DFT results

Crystal, Space group, System, Theory, Remark, Result, expt.
In₄GaP₅, Cm, -, HSE03, -, computed band gap 0.98 eV, "Ga0.2In0.8P (alloy, F-43m): band gap 1.54 eV (single crystal, 300 K, direct, absorption)"
(100)-oriented cotunnite-type CaH₂ surface, -, film thickness 8.9 Å, PBE+D3, -, ionisation energy 5.68 eV, -
Ta₃Nb₂C₅, R3̄m, "hafnium substitutional on niobium, 25% Hf substitution", DFT-PBEsol, -, electronic DOS in a window of about ±0.4 eV centered on the Fermi energy 0.307 states/eV per atom, -
(100)-oriented monoclinic AlGaO₃ surface, -, film thickness 5.9 Å, SevenNet-l3i5+D3(BJ) (machine-learned potential), -, surface formation energy 0.68 J/m^2, -
TiRuO₄, P4̄2₁m, -, DFT-PBEsol, -, volume 10.3 Å³ per atom, -
(112̄0)-oriented rhombohedral GeSe surface, -, film thickness 3.9 Å, HSE06@PBE, -, electron affinity χ 3.63 eV, GeSe (Pnma): electron affinity 4.27 eV (ionisation energy less the band gap)
WN, P3m1, "neutral tungsten vacancy, 36-atom supercell, N-rich conditions", DFT (LDA), doubtful: it includes the strain energy of another functional's geometry, formation enthalpy 1.45 eV, -
MoGeSi, I4mm, "(110) surface, 9.1 Å film", WC, -, electronic DOS in a window of about ±0.2 eV centered on the Fermi energy 0.533 states/eV per atom, -
zircon-type ScAsO4, I41/amd, -, DFT-PBE, -, highest zone-center phonon frequency of the computed cell 853.3 cm⁻¹, -
Cu2Ti3TeP6O24, R3, -, DFT (r2SCAN), -, volume 12.7 Å³ per atom, -
Ge₄SSeTe₂, P2₁/m, -, rev-vdW-DF2, -, mean spacing of neighbouring layers 11.66 angstrom, -
BaSrTi₂O₆, I4mm, -, HSE03, -, computed band gap 3.01 eV, "Ba0.5Sr0.5TiO3 (alloy, Pm-3m): optical gap 3.2 eV (film, spin-coated at 8000 rpm on Si, annealed at 850 C, Tauc plot from reflectance)"